Calculated properties

According to LDA, ZrAu2Zn (Fm-3m) has a V/N of 16.7 A^3/atom.
At the SevenNet-0 (machine-learned potential) level, Pt<sub>2</sub>Pd<sub>3</sub>Cu (P4/mmm) shows a V/N of 14.9 A^3/atom.
According to BEEF-vdW, YMn2O6 (P-31m, No. 162) has a V/N of 11.6 A^3/atom.
When ZnS (16-layer polytype, P63mc) at ambient pressure is measured, the volume is 19.78 Å³/atom (diffraction). According to r2SCANh, 6H-ZnS (under 3 GPa pressure) has a V/N of 18.9 A^3/atom.
Experimentally, unstrained Ag2O3 (Fdd2) has a volume of 12.36 Å³/atom (diffraction). At the MACE-MPA-0 (machine-learned potential) level, Ag<sub>2</sub>O<sub>3</sub> (Fdd2) ((100)-plane biaxial strain: -1%) shows a V/N of 13.3 A^3/atom.
Measurements on unstrained Si (Ia-3) find a volume of 18.26 Å³/atom (diffraction). At the vdW-DF2 level, Si-III ((111)-plane biaxial strain: -0.5%) shows a V/N of 20.1 A^3/atom.
According to r2SCAN+rVV10, SrMg<sub>3</sub>SnN<sub>4</sub> (Cm) has a V/N of 14.0 A^3/atom.
According to PBEsol, wurtzite-kesterite Ag<sub>2</sub>ZnSnS<sub>4</sub> ((001)-plane biaxial strain: -0.75%) has a V/N of 22.1 A^3/atom.
At the LDA level, BGa2As2Sb (P3m1) shows a V/N of 20.8 A^3/atom.
At the LDA level, Ga2SeTe2 (Imm2) shows a V/N of 27.7 A^3/atom.
According to r2SCAN+D3(BJ), Bi<sub>3</sub>GaSe<sub>6</sub> (R3m) has a V/N of 27.1 A^3/atom.
At the HSE06 level, V<sub>5</sub>Ni (P-1) shows a V/N of 12.6 A^3/atom.